DFT results

According to HSE12s, tetragonal intermetallic TiAl₃ (space group No. 139) has a mean density of states in a window of roughly ±0.4 eV centred on E_F of 0.298 states/eV per atom. According to r2SCAN, a neutral Ta-on-Mo antisite (site 1 of 4) in trigonal Mo₄TaCN₄ (space group No. 156) (40-atom simulation cell) has a mean density of states in a window of roughly ±0.4 eV centred on E_F of 0.373 states/eV per atom. According to HSE06, a neutral Na-on-Y antisite (site 2 of 2) in monoclinic sodium yttrium oxide NaYO₂ (space group No. 15) (32-atom supercell, referenced to the pure elements) (remark: doubtful: it includes the strain energy of another functional's geometry) has a defect formation enthalpy ΔH_f of 10.2 eV. In experiments on SnCdP2 (I-42d), a = 5.9, c = 11.513 Å (X-ray diffraction). At the PBEsol level, SnCdP₂ chalcopyrite shows a unit-cell parameter a of 5.892 Å and a lattice parameter c of 11.54 Å. According to r2SCAN, Al substituting for Ni in monoclinic hafnium niobium nickel germanide HfNbNiGe₂ (space group No. 12) (sublattice concentration 1/6) has a unit-cell parameter a of 9.782 Å, a unit cell dimension b of 3.871 Å, a lattice parameter c of 9.511 Å, an average nearest-neighbor distance at the 4-coordinate dopant site of 2.489 Å and a ΔV_atom/V_atom of 1.195 %. At the r2SCAN level, monoclinic magnesium niobium oxide Mg₂Nb₂O₇ (110) (space group No. 12) (5.2-Å-thick slab) shows an ionization potential of 7.6 eV. According to r2SCAN, Si substituting for N (next to 4 In) in tetragonal ordered In₀.₈Ga₀.₂N (space group No. 82) (sublattice concentration 1/15) has a cell spin magnetic moment of 1.074 Bohr magnetons and a highest spin moment of any atom of 0.255 Bohr magnetons. At the HSE06 level, tetragonal intermetallic Sc₂AgGa (110) (space group No. 123) (7.0-Å-thick slab) shows a work function Φ of 3.7 eV. According to PET-MAD-S 1.6 (machine-learned potential), Hf2MoZn2 (space group Cmmm) has a formation energy from the elements of -0.2 eV per atom. At the r2SCAN level, a neutral Sn-on-Pd antisite in tetragonal intermetallic Pd₄Zn₂GaSn (space group No. 123) (32-atom simulation cell) shows a mean density of states in a window of roughly ±0.4 eV centred on E_F of 0.317 states/eV per atom. At the r2SCAN level, cubic MgO₂ (110) (6.8-Å-thick slab) shows a surface formation energy of 2.0 J/m2. According to r²SCAN+SOC, S substituting for Te (next to 4 Ba and 2 La) in BaLaTe2 (space group P4/mmm) (1 in 16) has a ΔE_sub of -0.7 eV.